* ordered VNiSn$_{0.25}$Si$_{0.75}$ (space group P$\bar{4}$3m, #215), ε = -2.4% along [111], all other strain components zero: GGA-PBE net moment 0.32 μB per atom
* cubic perovskite BaFeO$_3$, +0.5% (001) biaxial strain: GGA-PBEsol net moment 0.71 μB per atom [measured: unstrained BaFeO3 (cubic perovskite, Pm-3m): saturation moment per atom 0.7 μB (powder, in a saturating field, magnetisation)]
* Mg$_6$Ni$_{16}$As$_7$ (space group Fm$\bar{3}$m, #225): GGA-PBE net moment 0.00 μB per atom
* L10 iron palladium, ferromagnetic configuration: GGA-PBEsol net moment 1.62 μB per atom [measured: Fe0.5Pd0.5 (alloy, Fm-3m): saturation moment per atom 1.604 μB]
* CaCu5-type YNi$_5$: r²SCAN+rVV10 net moment 0.30 μB per atom
* potassium trifluoronickelate (space group P4/mmm, #123), at a pressure of 1.5 GPa: rSCAN net moment 0.00 μB per atom
* ZnMn$_2$Se$_4$ (space group Fd$\bar{3}$m, #227), -1.5% (001) biaxial strain: GGA-PBEsol net moment 1.05 μB per atom
* manganese monoselenide (space group P6$_3$/mmc, #194): GGA-PBE net moment 0.00 μB per atom
* MnCo$_7$ (space group Pmm2, #25): GGA-PBE (remark: doubtful) net moment 0.97 μB per atom
* manganese silicide (space group P6$_3$/mmc, #194), NiAs-type before relaxation: DFT-LDA net moment 0.00 μB per atom [measured: MnSi (phase not stated): saturation moment per atom 0.2 μB (helimagnet, moments aligned by field)]
* NiBr3 (space group R-3): GGA-PBE net moment 0.25 μB per atom
* Fe$_2$PtNi (space group P2/m, #10): optB88-vdW net moment 1.58 μB per atom